crystal, space group, case, measured, theory, remark, result
Mo3Co3Al2, R32, "Zn substituting for Al, 1 in 8", -, r2SCAN, -, lattice constant a 6.950 Å; c 7.576 Å; average bond length at the dopant site (13 nearest neighbors) 2.721 Å; change in cell volume per atom -0.203 %
Sc2AsTe, "R-3m, no. 166", -, -, r2SCAN, -, lattice constant a 3.982 Å; c 20.04 Å; density 5.294 g/cc; average nearest-neighbor distance ⟨dNN⟩ 2.777 Å; closest atom–atom distance 2.706 Å
InSeS, P21/c, "Hg substituting for In, 1 in 8", -, r2SCAN, -, lattice constant a 5.457 Å; b 8.591 Å; c 6.745 Å; average bond length at the dopant site (5 nearest neighbors) 2.697 Å; change in cell volume per atom -0.815 %
Pt3In4, "R-3m, no. 166", "Mg-for-In substitution (MgIn) (7-fold site), 1 of 16 replaced", -, r2SCAN, -, lattice constant a 4.195 Å; c 28.88 Å; average bond length at the dopant site (7 nearest neighbors) 2.866 Å; change in cell volume per atom -0.494 %
Mg2CdZn2Se5, "Imm2, no. 44", "Sb-for-Se substitution (SbSe) (next to 3 Mg and 1 Zn), Sb doping level: 5%", -, r2SCAN, -, lattice constant a 4.111 Å; b 20.87 Å; c 5.978 Å; average bond length at the dopant site (4 nearest neighbors) 2.734 Å; change in cell volume per atom 1.428 %
BaRh2Zn, "R-3m, no. 166", "Ag-for-Rh substitution (AgRh), Ag doping level: 12.5%", -, r2SCAN, -, lattice constant a 4.470 Å; c 16.50 Å; average bond length at the dopant site (7 nearest neighbors) 2.739 Å; change in cell volume per atom 1.181 %
Ag3AuSe2, "I4_132, no. 214", "Bi-for-Se substitution (BiSe), Bi doping level: 12.5%", -, r2SCAN, -, lattice constant a 10.09 Å; average bond length at the dopant site (7 nearest neighbors) 2.914 Å; change in cell volume per atom 1.645 %
InAl2N2As, "Cm, no. 8", -, -, r2SCAN, -, lattice constant a 13.01 Å; b 3.511 Å; c 8.527 Å
hcp Al, -, "substitutional As atom (AsAl), 1 of 36 replaced", -, r2SCAN, -, lattice constant a 2.828 Å; c 4.632 Å; average bond length at the dopant site (12 nearest neighbors) 2.849 Å; change in cell volume per atom 0.410 %
FeCo4Ni3B4, "Amm2, no. 38", -, -, r2SCAN, -, lattice constant a 7.137 Å; b 4.148 Å; c 7.029 Å
EuIn2Ir4Ge4, I-42m, -, "a = 6.902, c = 8.715 Å", PBEsol, -, lattice constant a 6.901 Å; c 8.702 Å; density 11.55 g/cc; average nearest-neighbor distance ⟨dNN⟩ 2.505 Å; closest atom–atom distance 2.360 Å
ZrRhGe, "Pnma, no. 62", -, -, r2SCAN, -, lattice constant a 6.627 Å; b 3.999 Å; c 7.571 Å; density 8.831 g/cc; average nearest-neighbor distance ⟨dNN⟩ 2.605 Å; closest atom–atom distance 2.495 Å
Ti2VPd8, "C2/m, no. 12", -, -, PBEsol, -, lattice constant a 13.80 Å; b 3.896 Å; c 6.252 Å; density 10.38 g/cc; average nearest-neighbor distance ⟨dNN⟩ 2.635 Å; β (conventional cell) 108.4 deg
CuInHfSe4, "Imma, no. 74", -, -, r2SCAN, -, lattice constant a 7.649 Å; b 7.765 Å; c 11.20 Å
SnGe, "Cm, no. 8", -, -, r2SCAN, -, lattice constant a 16.10 Å; b 4.327 Å; c 7.492 Å
Fe5Ir4, I4/mmm, -, -, r2SCAN, -, lattice constant a 7.987 Å; c 3.741 Å; density 14.59 g/cc; average nearest-neighbor distance ⟨dNN⟩ 2.640 Å; closest atom–atom distance 2.639 Å
NbIr, P4/mmm, "Lu substituting for Nb, 1 in 16", -, r2SCAN, -, lattice constant a 2.882 Å; c 3.854 Å; average bond length at the dopant site (12 nearest neighbors) 2.902 Å; change in cell volume per atom 1.066 %
cubic CaSiO3 perovskite, Pm-3m, "Rh substituting for Ca, 1 in 8", -, PBEsol, -, lattice constant a 3.570 Å; average bond length at the dopant site (12 nearest neighbors) 2.536 Å; change in cell volume per atom -0.034 %
perovskite Ti3AlC, -, "Si-for-C substitution (SiC), 1 of 8 replaced", -, r2SCAN, -, lattice constant a 4.217 Å; average bond length at the dopant site (6 nearest neighbors) 2.249 Å; change in cell volume per atom 3.654 %
LaCu6Si2, "P4/mmm, no. 123", "Sb-for-Si substitution (SbSi), Sb doping level: 12.5%", -, r2SCAN, -, lattice constant a 4.171 Å; c 7.731 Å; average bond length at the dopant site (6 nearest neighbors) 2.610 Å; change in cell volume per atom 2.284 %
LiAuS2, C2/m, -, -, HSE06, doubtful: two programs disagree under PBEsol, lattice constant a 7.640 Å; closest atom–atom distance 2.352 Å
Rb4SSe, "R-3m, no. 166", -, -, r2SCAN, -, lattice constant a 5.593 Å; c 27.40 Å
Y3CuGa2Al3, P31m, -, -, r2SCAN, -, lattice constant a 6.947 Å; c 4.252 Å
Ca2Pt2Pd2P3, "I-4m2, no. 119", -, -, PBEsol, -, lattice constant a 4.084 Å; c 18.87 Å; density 8.187 g/cc; average nearest-neighbor distance ⟨dNN⟩ 2.502 Å; closest atom–atom distance 2.291 Å
Ta3Si5C8, Pm, -, -, r2SCAN, -, lattice constant a 5.701 Å; b 3.177 Å; c 10.46 Å
Sr2Pt5Ag5, "Pmmm, no. 47", "Cu-for-Ag substitution (CuAg) (12-fold site), 1 of 10 replaced", -, r2SCAN, -, lattice constant a 4.467 Å; b 5.507 Å; c 9.542 Å; average bond length at the dopant site (12 nearest neighbors) 2.933 Å; change in cell volume per atom -1.244 %
scheelite-type YVO4, I41/a, "Pb substituting for Y, 1 in 8", -, PBEsol, -, lattice constant a 5.014 Å; c 11.19 Å; average bond length at the dopant site (8 nearest neighbors) 2.422 Å; change in cell volume per atom 0.905 %
Na2LiScCl6, R3, "Cd substituting for Na (site 2 of 2), 1 in 6", -, r2SCAN, -, lattice constant a 6.760 Å; c 17.64 Å; average bond length at the dopant site (6 nearest neighbors) 2.958 Å; change in cell volume per atom 1.086 %
Sc3S4, "Cmmm, no. 65", "P-for-S substitution (PS) (4-fold site), P doping level: 6.25%", -, r2SCAN, -, lattice constant a 7.434 Å; b 10.25 Å; c 3.697 Å; average bond length at the dopant site (4 nearest neighbors) 2.548 Å; change in cell volume per atom 0.615 %
Pt5Ni3, "P4/mmm, no. 123", "Zn-for-Ni substitution (ZnNi) (site 1 of 2), Zn doping level: 8.33%", -, PBEsol, -, lattice constant a 2.704 Å; c 14.73 Å; average bond length at the dopant site (12 nearest neighbors) 2.650 Å; change in cell volume per atom 0.469 %
Ba2Au3Si, "Pmm2, no. 25", -, -, r2SCAN, -, lattice constant a 4.549 Å; b 4.592 Å; c 8.004 Å
Heusler NbCo2Al, -, "Zr-for-Nb substitution (ZrNb), 1 of 8 replaced", -, r2SCAN, -, lattice constant a 5.949 Å; average bond length at the dopant site (8 nearest neighbors) 2.627 Å; change in cell volume per atom 0.733 %